Li2Mg4Pd4GeSb3 (Cmm2, No. 35) by r²SCAN+rVV10 -> K_0 88 GPa
TiRuTe (F-43m, No. 216) by HSE06, on the structure from r²SCAN+rVV10, of the electrons alone, at long wavelengths -> HSE06-calculated refractive-index anisotropy Δn 0.000, n_HSE06 3.927
Ir2B (P42/mnm) by r2SCAN -> average volume per atom 12 Å3/atom
YbFe3NiSb12 (R-3, No. 148) by r2SCAN -> density ρ 8.14 g cm⁻³, cohesive energy (E_coh) 3.15 eV/atom
SrGeO3 (P-1) by DD-RSH-CAM with spin-orbit coupling -> calculated energy band gap 7.4 eV [lab value: SrGeO3 (cubic perovskite, Pm-3m): band gap 2.7 eV]
zinc-blende aluminium arsenide (F-43m, No. 216), carriers: electrons by PBEsol, with HSE06's band energies -> electron mobility μ_e along the most favorable axis, from full electron–phonon matrix elements 540 cm2/V·s, product of the electron mobility and the 3/2 power of the relative DOS effective mass 350 cm2/V·s, electron transport relaxation time τ_e 100 fs, n-type Seebeck coefficient magnitude predicted by that model for 10¹⁸ carriers/cm³ 400 μV K⁻¹, acoustic phonon contribution to electron resistivity (to the nearest 5%) 15 %, m*_DOS (electrons, HSE06 bands) 0.75 mₑ
HfZnGa2 (P4/mmm, No. 123) by r2SCAN -> ρ_ph(300 K) along the best-conducting direction (r2SCAN) 7.86 μΩ-cm, ratio of the largest to the smallest principal resistivity calculated with r2SCAN 1.11, phonon-limited resistivity at 77 K from the Ziman formula (r2SCAN) 1.37 μΩ-cm, temperature coefficient of the phonon-limited resistivity at room temperature in r2SCAN 0.358 % per K, r2SCAN Drude scattering time τ at room temperature 14.5 fs, unscreened plasma frequency ω_p from the r²SCAN functional 6.34 eV
orthorhombic GeS (Pnma) by r2SCAN -> average volume per atom 22 Å3/atom [lab value: volume 20.48 Å³/atom (diffraction)]
MnTi2O6 (P42/mnm) by PBEsol+U -> electronic contribution to the dielectric constant 8.88, frequency of the lowest Γ-point optical mode 39 cm⁻¹, highest zone-centre phonon wavenumber with the longitudinal-optical (LO) correction 784 cm⁻¹, zero-frequency birefringence 1.28, frequency of the softest polar mode 160 cm⁻¹
La4Si3 (I-43d) by r²SCAN+rVV10 -> density ρ 5.27 g cm⁻³, cohesive energy (E_coh) 5.24 eV/atom, Fermi-level density of states 0.031 per eV per atom
YSnGeSi6O (R-3m, No. 166), temperature: 300 by Boltzmann equation in PET-MAD, on a structure that the potential relaxed and DFT didn't -> mean lattice thermal conductivity κ_L at room temperature (BTE, machine learning potential) 18.41 W/mK, lattice thermal conductivity along the most conductive direction at room temperature from the Boltzmann transport equation with a machine-learned potential 24.94 W/mK, lowest directional lattice thermal conductivity at room temperature from the Boltzmann transport equation with a machine-learning interatomic potential 5.36 W/mK, κ_L anisotropy (max/min) at room temperature from the phonon BTE with an ML potential 4.65, average isotopically pure lattice thermal conductivity at room temperature (BTE, machine-learning potential) 19.79 W/mK, average phonon broadening relative to mode frequency at room temperature from the BTE with a machine-learning force field 0.76 %
NaTaO2 (P6_3/mmc, No. 194) by HSE06 -> calculated lowest direct bandgap 2.38 eV
Sc3Mg10N2 (R-3m, No. 166) by r2SCAN -> calculated energy band gap 0.0 eV
VWSi4N8 (Pmma, No. 51), (100) surface by r2SCAN -> surface energy σ 0.1 J m-2
BaCdOS (P6_3mc, No. 186) by r²SCAN for the defects, against the other code's G0W0 band edges -> p-type Fermi-level pinning energy relative to the G₀W₀ valence band maximum 1.69 eV, n-type pinning energy below the G0W0 conduction band minimum -0.52 eV
Rb4BeP2 (R-3m, No. 166) by r²SCAN+rVV10 -> K_0 18 GPa